Calculated properties

TaMn2 (Fd-3m) by r2SCAN => energy of formation -0.05 eV/atom; vs experiment: TaMn2 (P63/mmc): formation enthalpy = -43 kJ/mol (give or take 0.026, by direct synthesis calorimetry)
NaLiSn2N2 (Pmn21, orthorhombic) by r2SCAN+rVV10 => net moment 0.00 μB/atom
NiAs-type CoAs by r2SCAN => energy of formation -0.17 eV/atom; vs experiment: CoAs (CoP type, Pnma): formation enthalpy = -13.6 kcal/mol (298 K)
Sr2NCl (R-3m, rhombohedral) by HSE06 => calculated least direct gap 2.92 eV
(21-30)-oriented CsW3Te3 surface (P63/m, hexagonal) by r2SCAN+rVV10 => work function 3.24 eV
Cu5Ta4O12 (C2/m, monoclinic) by r2SCAN => energy of formation -2.09 eV/atom
VNi (P4/mmm, tetragonal) by r2SCAN => elongation of the equilibrium shape 1.03, flatness of the equilibrium shape 1, share of the equilibrium shape on its main form of face 35 %, mean surface energy of the equilibrium shape 2.91 J/m², formation energy of a 5 nm particle 0.080 eV per atom, sphericity of the equilibrium shape 0.96
La3AlN (P63/mmc, hexagonal) by r2SCAN => bulk modulus 59 GPa